InGa3TeSe3 [No. 156], +2.4% shear, axes [1-100] and [11-20]
functional: PBE+D3(BJ)
energy relative to the unstrained cell: 1.352 meV/atom
shear stress: 0.673 GPa

Fe2CoNi [No. 119], [110] axis strained uniaxially by +1.2%
functional: PET-OMat-S (machine-learned potential)
volume: 11 Å³ per atom

Tl [No. 194], (0001)-plane biaxial strain: +1%, cell clamped out of plane
functional: PET-OMAD-S (machine-learned potential)
lowest optical phonon at the zone centre (negative if imaginary): 25.56 cm⁻¹

CsRbW4N12 [No. 216], fixed CsRbW4O12 cell
functional: DFT-PBEsol
mean distance to the nearest neighbour: 2.095 Å
mean distance from the N site to its 2 nearest neighbours: 1.959 Å

TaNbTe5 [No. 6]
functional: DFT-PBE
density of states within about 0.2 eV of the Fermi level: 0.721 states/eV per atom

SnPN3 [No. 38]
functional: DFT-PBE
lowest optical phonon at the zone centre (negative if imaginary): -54.56 cm⁻¹
mean electronic relative permittivity: 5.084
long-wavelength refractive index (mean over directions): 2.255

GeSiN2O [Cm], +1.2% uniaxial strain along [001]
functional: HSE06@PBE
calculated band gap: 5.1 eV

DyRuSi [Pnma]
functional: PET-OMat-S (machine-learned potential)
volume: 18 Å³ per atom

MgSnSeTe [No. 123], [110] axis strained uniaxially by -1.5%
functional: DFT-PBE
energy relative to the unstrained cell: 2.237 meV/atom
uniaxial stress, positive in tension: -1.675 GPa

SrC2N2Se2 [C2/c]
functional: HSE06@PBE
calculated band gap: 4.3 eV

SnGeO4 [P-421m]
functional: DFT-PBEsol
formation energy: -1.7 eV per atom

LaBiAl2O6 [I-42m]
functional: MACE-MPA-0 (machine-learned potential)
volume: 11 Å³ per atom

hawleyite (CdS)
functional: DFT-HSE06
calculated band gap: 2.2 eV
experiment: band gap 2.4 eV (sphalerite)

Ni [No. 225]
functional: PET-OMat-S (machine-learned potential)
shear modulus (Hill average): 93.13 GPa
Young's modulus (Hill average): 242.9 GPa
elastic constant C11: 283.6 GPa
elastic constant C12: 168.3 GPa
elastic constant C44: 128.4 GPa
Poisson's ratio (Hill average): 0.304
experiment: shear modulus 76 GPa (fcc), Young's modulus 210 GPa (298 K), C11 245 GPa (single crystal, 300 K), C12 154.9 GPa (single crystal, 300 K), C44 124 GPa (fcc, single crystal), Poisson's ratio 0.31 (polycrystal, 295 K)

MgHgZnTe3 [No. 156]
functional: WC
density of states within about 0.2 eV of the Fermi level: 0.499 states/eV per atom

CoCl2 [No. 12]
functional: rVV10
highest zone-centre vibration of the computed cell: 254.5 cm⁻¹
largest spin moment on one atom: 2.475 μB
experiment: CoCl2 (rhombohedral, R-3m): ordered moment 3.1 μB (for Co, neutron diffraction)

ZrTiNb2Si4 [No. 25]
functional: PET-OMat-S (machine-learned potential)
remark: without LO-TO splitting
highest zone-center phonon: 389 cm⁻¹

Ga3AsBi2 [No. 44]
functional: DFT-PBEsol
density: 6.827 g/cm³
mean distance to the nearest neighbour: 2.556 Å
lattice constant a: 4.308 Å
lattice constant b: 12.96 Å
lattice constant c: 6.117 Å
mean distance from the Bi site to its 4 nearest neighbours: 2.726 Å

α-Ta
functional: WC
density of states within about 0.2 eV of the Fermi level: 1.318 states/eV per atom
mean Fermi velocity: 6.083 10⁵ m/s

α-GaPO4 [P3121], at 16 GPa
functional: DFT (LDA)
lowest optical phonon at the zone centre (negative if imaginary): 52.15 cm⁻¹
mean electronic relative permittivity: 3.210
long-wavelength refractive index (mean over directions): 1.792
birefringence (extraordinary less ordinary index): 0.017
experiment: GaPO4 (P3121) at ambient pressure: electronic permittivity 2.57 (optical); GaPO4 (quartz type, P3121) at ambient pressure: refractive index 1.603 (at 589 nm)

InB3P2Sb2 [No. 160]
functional: DFT-PBE
formation energy: 0.2 eV per atom

BaPb2As2O8 [No. 1], (010)-plane biaxial strain: +2%, cell clamped out of plane
functional: PBE0@PBE
calculated band gap: 5.4 eV

B8 MgTe, (10-10) in-plane biaxial strain of +2%
functional: BLYP
volume: 29 Å³ per atom
experiment: unstrained MgTe (P63mc): volume 32.42 Å³/atom (diffraction)

RbSn2PCl6 [P4/mmm]
functional: DFT-PBE
calculated band gap: 0.0 eV

CrCuTe2 [No. 123]
functional: DFT-PBEsol
formation energy: 0.1 eV per atom

Sb4S3SeTe2, freestanding sheet, +4% uniaxial strain along the shortest lattice vector, other dimensions fixed
functional: SCAN
calculated band gap: 0.6 eV

Ta2NbN3 [No. 190]
functional: PET-OMat-S (machine-learned potential)
formation energy: -1.1 eV per atom

LaLuCO [No. 160], [0001] axis strained uniaxially by +3%
functional: DFT-PBEsol
remark: without LO-TO splitting
highest zone-center phonon: 545 cm⁻¹

W3MoSe4Te4 [No. 6], [100] axis strained uniaxially by -2.4%
functional: rev-vdW-DF2
longest distance from Se to its first shell of neighbours: 2.563 Å
mean transverse strain: 0.493 %

MgZnO2 [Cm], +2% biaxial strain in the (010) plane, other dimensions held
functional: DFT (LDA)
hole mass (harmonic mean over directions): 0.829 m_e
energy relative to the unstrained cell: 8.655 meV/atom
mean in-plane stress, positive in tension: 5.688 GPa

anatase (TiO2), uniaxially strained by +2% along [001], zero transverse strain
functional: revPBE
lowest optical phonon at the zone centre (negative if imaginary): 75.38 cm⁻¹

Sr3V2O8 [R-3m], +2.4% uniaxial strain along [0001]
functional: DFT-r2SCAN
lowest optical phonon at the zone centre (negative if imaginary): -63.51 cm⁻¹
mean electronic relative permittivity: 3.581
long-wavelength refractive index (mean over directions): 1.892
birefringence (extraordinary less ordinary index): 0.011